DFT results

When TaNbO5 (Pm, No. 6) is calculated with PBE, the computed widest band gap in the vicinity of the Fermi level is 1.782 eV and the computed gap between the highest occupied and lowest unoccupied levels is 1.782 eV.

We ran HSE06@PBE on a neutral F vacancy in BaPbF6 (R-3m) (under +1.6% of biaxial strain in the (0001) plane, 24-atom cell) and found that its computed widest band gap in the vicinity of the Fermi level is 2.770 eV, its computed gap between the highest occupied and lowest unoccupied levels is 1.331 eV, its net spin magnetisation per cell is 0.999 μB and its max. atomic spin moment m_s is 0.245 μB.

We ran HSE06@PBE on a neutral Se vacancy (5-fold site) in K2Se3 (Cc) (30-atom cell) and found that its computed widest band gap in the vicinity of the Fermi level is 1.461 eV and its computed gap between the highest occupied and lowest unoccupied levels is 1.461 eV.

When a neutral oxygen vacancy (VO) (next to 2 Hf) in HfZrO4 (P-4m2, No. 115) (24-site supercell) is calculated with HSE06@PBE, the computed widest band gap in the vicinity of the Fermi level is 3.679 eV and the computed gap between the highest occupied and lowest unoccupied levels is 2.174 eV.

When a neutral tellurium vacancy (VTe) in PbCdSeTe (R3m, No. 160) (28-site supercell) is calculated with r²SCAN, the computed widest band gap in the vicinity of the Fermi level is 0.241 eV and the computed gap between the highest occupied and lowest unoccupied levels is 0.222 eV.

We ran PBEsol on boron on the silicon site (BSi) (site 10 of 11) in GeSi15 (Amm2, No. 38) (1 in every 30 substituted) and found that its computed widest band gap in the vicinity of the Fermi level is 0.342 eV and its computed gap between the highest occupied and lowest unoccupied levels is 0.000 eV.

When Mg3SSe2 (P3m1, No. 156) is calculated with HSE06+D3(BJ), the computed widest band gap in the vicinity of the Fermi level is 3.583 eV and the computed gap between the highest occupied and lowest unoccupied levels is 3.583 eV.

Experimentally, Ga2AlN3 (alloy, P63mc) has a band gap of 4.09 eV (film, photoluminescence peak). We ran HSE06@PBE on a neutral Al vacancy (site 1 of 2) in Ga2AlN3 (P3m1) (36-atom cell) and found that its computed widest band gap in the vicinity of the Fermi level is 1.355 eV, its computed gap between the highest occupied and lowest unoccupied levels is 0.578 eV, its net spin magnetisation per cell is 2.998 μB and its max. atomic spin moment m_s is 0.249 μB.